First-principles data

Crystal, Space group, System, Theory, Volume [Å³ per atom], observed
Na3ScIn2S6, C2/m, -, PBEsol, 20.5, -
Cs2AgBiBr6, Fm-3m, at 1.5 GPa, MS2, 34.3, -
wurtzite CdSe, -, at 1.5 GPa, PBE, 29.1, CdSe (P63mc) at ambient pressure: volume = 28.05 Å³/atom (diffraction)
TaNbC2, P-6m2, -, PBEsol, 11.3, -
PtS, P42/mmc, -, PET-OMAD-S (machine-learned potential), 18.3, volume = 18.36 Å³/atom (diffraction)
C15 V2Ta, -, -, PBEsol, 14.6, volume = 15.29 Å³/atom (diffraction)
BaCd2As2, C2/m, -, PBE, 28.3, -
InN, -, +3.6% biaxial strain in the (0001) plane, r2SCAN, 16.3, unstrained InN (P63mc): volume = 15.39 Å³/atom (diffraction)
antifluorite Li2S, "Fm-3m, cubic", -, PBEsol, 15.1, volume = 15.62 Å³/atom (diffraction)
GeC, "R-3m, rhombohedral", -1.2% biaxial strain in the (0001) plane, MACE-MPA-0 (machine-learned potential), 12.6, -
L21 GaCu2Sc, -, -, PBEsol, 14.2, volume = 14.59 Å³/atom (diffraction)
ZnMgSSe, "P3m1, trigonal", -, PET-OMAD-S (machine-learned potential), 22.5, -
KLiS, P4/nmm, -, r2SCAN, 21.5, -
cubic BiLi3, "Fm-3m, cubic", -, PET-MAD-S 1.6+D3(BJ) (machine-learned potential), 18.0, -
MgKAs, "P4/nmm, tetragonal", -, revTPSS, 27.1, -
SiC, "P-6m2, hexagonal", -, PET-OMat-S (machine-learned potential), 9.1, SiC (R3m): volume = 10.36 Å³/atom (diffraction)